Simulation summary

[r²SCAN] fluorite-type Al2Pt (Fm-3m): lattice constant a = 5.901 Å, density = 8.050 g/cm^3, mean NN distance = 2.555 Å; vs observed: a = 5.922 Å (cubic), density 7.963 g/cm³ (X-ray)
[r²SCAN] C5CrHfTi3 (R3m): lattice constant a = 3.079 Å, cell length c = 37.38 Å, density = 7.048 g/cm^3, mean NN distance = 2.155 Å, shortest Ti–X distance (X in the first shell) = 2.167 Å, first-shell Ti bond distance (max.) = 2.175 Å
[r²SCAN] Al2Ti2W (C2/m), biaxially strained by -1.2% in the (001) plane: lattice constant a = 12.75 Å, cell length b = 4.420 Å, cell length c = 2.835 Å, density = 7.068 g/cm^3, mean NN distance = 2.623 Å, shortest Ti–X distance (X in the first shell) = 2.660 Å
[PBEsol] α-ILiO3, +1% strain applied along the [0001] axis: lattice constant a = 5.399 Å, cell length c = 5.113 Å, density = 4.679 g/cm^3, mean NN distance = 1.881 Å, shortest I–X distance (X in the first shell) = 1.833 Å, first-shell I bond distance (max.) = 1.833 Å; vs observed: unstrained ILiO3 (P63): a = 5.481 Å, density 4.502 g/cm³ (305 K)
[r²SCAN] AgCuS (Cmcm), biaxially strained by -1% in the (001) plane: lattice constant a = 3.896 Å, cell length b = 6.698 Å, cell length c = 8.350 Å, density = 6.202 g/cm^3, mean NN distance = 2.304 Å, shortest S–X distance (X in the first shell) = 2.235 Å; vs observed: AgCuS (Cmcm): a = 4.06, b = 6.66, c = 7.99 Å (diffraction, on the paper's own axes); unstrained AgCuS (stromeyerite, Cmcm): density 6.33 g/cm³ (calculated from X-ray cell)
[r²SCAN] CrRhPtPd (P4mm): lattice constant a = 2.714 Å, cell length c = 7.735 Å, density = 13.30 g/cm^3, mean NN distance = 2.653 Å
[r2SCAN+D3(BJ)] C12H12S4 (P21/c), at 4 GPa: lattice constant a = 5.901 Å, cell length b = 12.96 Å, cell length c = 12.53 Å, density = 1.975 g/cm^3, mean NN distance = 1.235 Å, shortest H–X distance (X in the first shell) = 1.086 Å
[PBEsol] Fe7InN2 (Fm-3m): lattice constant a = 7.521 Å, density = 8.332 g/cm^3, mean NN distance = 2.036 Å, shortest In–X distance (X in the first shell) = 2.659 Å, first-shell In bond distance (max.) = 2.659 Å
[HSE06] AgAlS2 (P3m1), -1% strain applied along the [11-20] axis: lattice constant a = 3.517 Å, cell length c = 6.865 Å, density = 4.523 g/cm^3, mean NN distance = 2.404 Å, shortest S–X distance (X in the first shell) = 2.369 Å, first-shell S bond distance (max.) = 2.729 Å; vs observed: unstrained AgAlS2 (chalcopyrite, I-42d): density 3.94 g/cm³; unstrained AgAlS2 (P3m1): a = 3.5, c = 6.84 Å (diffraction)
[HSE06+D3] C2H8ClNOGe (P-1), pressurized to 3 GPa: lattice constant a = 5.406 Å, cell length b = 6.043 Å, cell length c = 8.416 Å, density = 2.188 g/cm^3, mean NN distance = 1.308 Å, shortest H–X distance (X in the first shell) = 1.086 Å
[r²SCAN] Ga3InN3Sb (Cm), biaxially strained by +1.2% in the (001) plane: lattice constant a = 15.27 Å, cell length b = 3.450 Å, cell length c = 6.275 Å, density = 5.361 g/cm^3, mean NN distance = 2.025 Å, shortest In–X distance (X in the first shell) = 2.162 Å
[r²SCAN] AuCoCu4Sn6 (P-3m1): lattice constant a = 4.114 Å, cell length c = 15.47 Å, density = 8.953 g/cm^3, mean NN distance = 2.598 Å, shortest Cu–X distance (X in the first shell) = 2.482 Å, first-shell Cu bond distance (max.) = 2.742 Å
[PBEsol] Ir4Mn (C2/m): lattice constant a = 4.662 Å, cell length b = 2.690 Å, cell length c = 10.96 Å, density = 20.11 g/cm^3, mean NN distance = 2.621 Å, β (conventional cell) = 98.12 deg
[rev-vdW-DF2] F3P (P63): lattice constant a = 5.882 Å, cell length c = 4.847 Å, density = 2.012 g/cm^3, mean NN distance = 1.610 Å, shortest P–X distance (X in the first shell) = 1.610 Å, first-shell P bond distance (max.) = 1.610 Å
[r2SCAN+D3(BJ)] C16H16N2O4 (P-1): lattice constant a = 6.664 Å, cell length b = 7.504 Å, cell length c = 8.081 Å, density = 1.461 g/cm^3, mean NN distance = 1.142 Å; vs observed: a = 6.719, b = 7.694, c = 8.246 Å (single crystal, 173 K, single-crystal X-ray diffraction, on the paper's own axes)
[r²SCAN] Ag3Al2Sr (P6/mmm): lattice constant a = 5.792 Å, cell length c = 4.266 Å, density = 6.233 g/cm^3, mean NN distance = 2.816 Å, shortest Ag–X distance (X in the first shell) = 2.710 Å, first-shell Ag bond distance (max.) = 2.896 Å
[r2SCAN+D3(BJ)] NbS4Se2Sn2 (C2/m): lattice constant a = 13.61 Å, cell length b = 3.597 Å, cell length c = 8.849 Å, density = 4.858 g/cm^3, mean NN distance = 2.541 Å, β (conventional cell) = 103.4 deg
[r²SCAN] CdSeSnTe (P4/mmm), pressurized to 1 GPa: lattice constant a = 4.289 Å, cell length c = 5.898 Å, density = 6.701 g/cm^3, mean NN distance = 2.949 Å, shortest Cd–X distance (X in the first shell) = 2.949 Å, first-shell Cd bond distance (max.) = 3.033 Å
[r2SCAN+D3(BJ)] SeTeZr (P21/m), pressurized to 8 GPa: lattice constant a = 6.035 Å, cell length b = 3.708 Å, cell length c = 6.447 Å, density = 6.854 g/cm^3, mean NN distance = 2.700 Å, shortest Te–X distance (X in the first shell) = 2.826 Å
[r²SCAN] Fe3RuTi4 (I4/mmm), biaxially strained by -2.25% in the (001) plane: lattice constant a = 4.115 Å, cell length c = 24.11 Å, density = 7.484 g/cm^3, mean NN distance = 2.540 Å, shortest Fe–X distance (X in the first shell) = 2.529 Å, first-shell Fe bond distance (max.) = 2.568 Å
[r2SCAN+rVV10] Br2MoO (C2/m): lattice constant a = 13.85 Å, cell length b = 3.767 Å, cell length c = 6.821 Å, density = 5.262 g/cm^3, mean NN distance = 2.234 Å, β (conventional cell) = 105.4 deg
[r2SCAN+rVV10] C5FeS5 (C2/c), pressurized to 6 GPa: lattice constant a = 11.61 Å, cell length b = 6.833 Å, cell length c = 10.33 Å, density = 2.475 g/cm^3, mean NN distance = 1.556 Å, shortest Fe–X distance (X in the first shell) = 1.746 Å
[r²SCAN] Al2In3N4Sb (R3m), pressurized to 3 GPa: lattice constant a = 3.501 Å, cell length c = 45.77 Å, density = 5.909 g/cm^3, mean NN distance = 2.101 Å, shortest N–X distance (X in the first shell) = 1.821 Å, first-shell N bond distance (max.) = 2.249 Å
[r²SCAN] La3Mg2Sn (Cmmm), +1.2% strain applied along the [010] axis: lattice constant a = 5.379 Å, cell length b = 16.38 Å, cell length c = 4.262 Å, density = 5.165 g/cm^3, mean NN distance = 3.400 Å, shortest La–X distance (X in the first shell) = 3.384 Å